Calculated properties

Task: estimate the revTPSS result for InSb2S4Cl in C2/m.
Answer: length of lattice vector a 20.192 angstrom, b-axis lattice constant 3.851 angstrom, lattice constant c 11.718 angstrom and angle β between lattice vectors a and c 119.36 degrees
In the lab, InSb2S4Cl (C2/m) shows a = 19.877, b = 3.852, c = 11.484 Å (293 K, X-ray diffraction, on the paper's own axes).

Task: estimate the HSEsol result for delafossite CuFeO2 in R-3m.
Answer: length of lattice vector a 3.006 angstrom and lattice constant c 17.031 angstrom
Measurements on it find a = 3.035, c = 17.166 Å (delafossite).

Task: estimate the HSE06 result for rhombohedral bismuth selenide in R-3m, no. 166.
Answer: length of lattice vector a 4.147 angstrom and lattice constant c 31.371 angstrom
When it is measured, a = 4.138, c = 28.64 Å (tetradymite type, hexagonal axes).